First-principles data

## Co2Ni3Cu2 [Cm]
PET-OMat-S (machine-learned potential) results
formation enthalpy: 0.05 eV per atom

## MoSeTe [P-3m1], -3.6% biaxial strain in the (0001) plane, other dimensions held
PBE+D3(BJ) results
E_strain: 37.97 meV/atom
half-trace of the in-plane stress tensor (compression negative): -8.227 GPa

## cubic AlP [F-43m], keeping the AlAs lattice
PBE+D3 results
remark: without LO-TO splitting
maximum zone-center phonon frequency (no LO-TO splitting): 378 cm-1
measured: unstrained AlP (F-43m): zone-centre TO phonon 54.3 meV

## monoclinic YSc4InN6 [C2]
r2SCAN results
harmonic mean of the directional hole effective masses: 0.477 m_e

## monoclinic ordered Mg0.25Zn0.75Te [Cm]
HSE06@PBE results
theoretical band gap: 1.97 eV
measured: Mg0.25Zn0.75Te (alloy, F-43m): band gap 2.4 eV (UV-vis-NIR transmittance)

## trigonal Cu2InAlO4 [P-3m1]
MACE-MPA-0 (machine-learned potential) results
cell volume per atom: 12.3 Å^3/atom

## monoclinic TaSnSe4 [P2/m]
rSCAN results
remark: doubtful: it includes the strain energy of another functional's geometry
formation enthalpy: -0.64 eV per atom

## trigonal TiSiC2 [P3m1]
LAK results
theoretical smallest direct gap: 1.628 eV

## rhombohedral GeSi13 [R3]
PBEsol results
c13: 43.48 GPa
c33: 189.3 GPa
c44: 55.30 GPa
Poisson's ratio ν_H in the Hill approximation: 0.229
empirically estimated Vickers hardness: 9.191 GPa
longitudinal wave velocity of the polycrystalline aggregate: 8.213 km s⁻¹

## monoclinic In6TeSe2S3 [Cm], -3.6% [100] uniaxial strain
PBE+D3(BJ) results
m_e*: 0.11 m_e

## monoclinic ordered Hf0.5Ti0.5O2 [Cm], +2% [010] uniaxial strain
PBE results
lattice parameter a: 12.79 angstrom
cell length b: 3.973 angstrom
lattice parameter c: 6.783 angstrom
calculated density: 5.850 g/cm^3
mean nearest-neighbor separation: 1.919 angstrom
distance from oxygen to the closest atom in its first coordination shell: 1.739 angstrom
measured: unstrained Hf0.5Ti0.5O2 (Pbcn): density 7.21 g/cm³

## 4H-SiC [P6_3mc], -2.4% uniaxial deformation along [0001], cell otherwise fixed
Tersoff (force field) results
remark: without LO-TO splitting
maximum zone-center phonon frequency (no LO-TO splitting): 1023 cm-1
measured: unstrained SiC (3-layer polytype, F-43m): highest zone-centre phonon 795 cm⁻¹ (Raman)

## rhombohedral BiNiO3 [R3c], biaxially strained by +0.5% in the (0001) plane
PBEsol results
lattice parameter a: 5.452 angstrom
lattice parameter c: 12.99 angstrom
calculated density: 9.406 g/cm^3
mean nearest-neighbor separation: 2.027 angstrom
distance from bismuth to the closest atom in its first coordination shell: 2.371 angstrom
longest Bi–X distance (X = first-shell neighbor): 2.392 angstrom

## orthorhombic HfTa2TiSi4 [Pmmm], at 10 GPa
LDA results
cell volume per atom: 14.4 Å^3/atom

## InGaTe2 [P-6m2]
GW (G₀W₀@PBE) results
remark: doubtful: the step to a band edge, which was taken from another method's bands, may not hold here
theoretical smallest direct gap: 0.787 eV

## hexagonal TlGaS2 [P-6m2]
r²SCAN+rVV10 results
m_e*: 0.13 m_e